When Ga3Al2N4Sb (R3m, No. 160) is calculated with HSE06, the volume is 13.9 Å³ per atom.
We ran GAM on Ca2RhCuGa (Imm2, No. 44) and found that its volume is 22.0 Å³ per atom.
We ran r²SCAN on Ag2SnSe2Te (Cmc2_1, No. 36) and found that its volume is 29.8 Å³ per atom.
When CaZn2PBr3 (Pm, No. 6) is calculated with r²SCAN, the volume is 27.8 Å³ per atom.
In the lab, unstrained Ir (Fm-3m) shows a volume of 14.15 Å³/atom (diffraction). We ran r2SCAN+rVV10 on iridium (Ir) (+0.8% uniaxial strain along [110]) and found that its volume is 14.3 Å³ per atom.
We ran r²SCAN on KMg4Sb3 (P4/mmm, No. 123) and found that its volume is 30.7 Å³ per atom.
We ran PET-OMat-S (machine-learned potential) on Cs2PbZn2Se3S (Cm) and found that its volume is 31.2 Å³ per atom.
We ran r2SCAN+D3(BJ) on ordered Ga2Se1.5Te1.5 (Cm, No. 8) and found that its volume is 27.3 Å³ per atom.
Measurements on LaNiO3 (R-3c) find a volume of 11.25 Å³/atom (diffraction). We ran PBEsol on rhombohedral perovskite LaNiO3 and found that its volume is 10.9 Å³ per atom.
We ran LDA on Cu3AgIn (Cm, No. 8) (at 20 GPa) (remark: doubtful: it relaxed to a cell whose proportions differ from the given one's by over 8%) and found that its volume is 12.4 Å³ per atom.
We ran vdW-DF3-opt2 on K2PdCl3Br (Amm2, No. 38) and found that its volume is 28.8 Å³ per atom.
As measured, SiC (R3m) has a volume of 10.33 Å³/atom (diffraction). We ran LDA on SiC (Pnnm) and found that its volume is 10.7 Å³ per atom.
When V3Nb5 (P4/mmm, No. 123) is calculated with OFR2, the volume is 16.0 Å³ per atom.
When Ir2PdGa3 (P4/mmm, No. 123) is calculated with PBEsol, the volume is 14.0 Å³ per atom.
We ran HSE06 on W5Pb (Cmmm) and found that its volume is 16.7 Å³ per atom.
When InGa4N2As3 (R3m, No. 160) (at 1.5 GPa) is calculated with r2SCAN+D3(BJ), the volume is 18.4 Å³ per atom.
We ran MACE-MPA-0 (machine-learned potential) on MgCuP (P4/nmm, No. 129) and found that its volume is 15.2 Å³ per atom.
When CaPtPb2O6 (Cmmm, No. 65) (+1.5% uniaxial strain along [100]) is calculated with HSE06, the volume is 13.9 Å³ per atom.
When GaAl3N3As (Cm) (at 2 GPa) is calculated with r²SCAN, the volume is 13.1 Å³ per atom.
In experiments on unstrained Au (Fm-3m), the volume is 16.96 Å³/atom (diffraction). We ran r²SCAN on gold (Au) (+2% uniaxial strain along [110]) and found that its volume is 17.6 Å³ per atom.
We ran rev-vdW-DF2 on BaOCl (C2/m, No. 12) and found that its volume is 23.5 Å³ per atom.
We ran PBEsol on Au2Ag8InSb (C2/m, No. 12) and found that its volume is 17.7 Å³ per atom.
When RbCa2TaO5 (Immm, No. 71) is calculated with vdW-DF3-opt2, the volume is 14.6 Å³ per atom.
In experiments on unstrained CuC2NH2Br (P-1), the volume is 13.89 Å³/atom (120 K, diffraction). When CuC2NH2Br (P-1, No. 2) (-2.4% biaxial strain in the (010) plane) is calculated with r2SCAN+D4, the volume is 13.2 Å³ per atom.
When MgTiCu4 (F-43m) is calculated with LDA, the volume is 12.8 Å³ per atom.
When Cs3FI2 (P-3m1) is calculated with r²SCAN, the volume is 45.7 Å³ per atom.
When ordered Sn0.25Si0.125Ge0.625 (Cm, No. 8) (+1% biaxial strain in the (001) plane) is calculated with HSE06, the volume is 25.6 Å³ per atom.
We ran PBEsol on Ga2AlAs3 (P3m1, No. 156) (+1.2% biaxial strain in the (0001) plane) and found that its volume is 23.2 Å³ per atom.
When ordered Hg0.4Zn0.6Se0.4Te0.6 (R3m, No. 160) is calculated with HSE06, the volume is 29.1 Å³ per atom.
When Ti3Si (Cmcm, No. 63) is calculated with PBEsol, the volume is 15.1 Å³ per atom.
When CV2 (Pbcn) is measured, the volume is 10.99 Å³/atom (diffraction). We ran r²SCAN on CV2 (P-3m1, No. 164) and found that its volume is 10.8 Å³ per atom.
When TaTi2SiC4 (P3m1) (-1.6% uniaxial strain along [0001]) is calculated with PBEsol, the volume is 12.4 Å³ per atom.